First-principles data

F [R-3m], at 1.5 GPa
functional: TASK
calculated band gap: 3.6 eV

Pt2VSe4Te2 [C2/m, #12]
functional: r2SCAN+rVV10
volume: 23 Å³/atom

Ga5PAsSb3 [R3m, #160]
functional: r2SCAN
lowest optical phonon at the zone centre (negative if imaginary): 37.69 cm⁻¹

Sn2Pb3S4Se [R3m, #160]
functional: r2SCAN
remark: doubtful: the gap is so narrow that the bands may be inverted
hole mass (harmonic mean over directions): 0.085 m_e

BaCaZn [P4/mmm]
functional: LDA
volume: 33 Å³/atom

Cu2ZnIn2Se3S2 [Cm]
functional: r2SCAN
remark: doubtful: the gap is so narrow that the bands may be inverted
mean electron effective mass: 0.08 m_e

Sc2Te2O6ClF [Pm, #6]
functional: PBEsol
mean electron effective mass: 1.52 m_e

ScAl2N3 [P-6m2], -0.75% uniaxial strain along [1-100]
functional: r2SCAN
energy relative to the unstrained cell: 0.348 meV/atom
uniaxial stress, positive in tension: -1.257 GPa

Ga3AlAsSb3 [Pmm2, #25]
functional: HSE06
highest zone-centre vibration of the computed cell: 338.5 cm⁻¹
energy of mixing from Ga4AsSb3 and Al4AsSb3 in the Pmm2 structure: -6.354 meV/atom

ZnPd2Ta [P4/mmm, #123]
functional: WC
formation energy: -0.5 eV/atom

CoCeGe3 [I4mm, #107], +1% strain along [100], no Poisson relaxation
functional: PET-OMat-S (machine-learned potential)
remark: without LO-TO splitting
highest zone-center phonon frequency: 291 cm-1

α-PbO2-type GeO2 [Pbcn]
functional: r2SCAN+D3(BJ)
lowest optical phonon at the zone centre (negative if imaginary): 201.3 cm⁻¹
mean electronic relative permittivity: 4.078
long-wavelength refractive index (mean over directions): 2.019
experimental value: GeO2 (P42/mnm): electronic permittivity = 4.1 (in the basal plane); GeO2 (quartz, P3121): refractive index = 1.735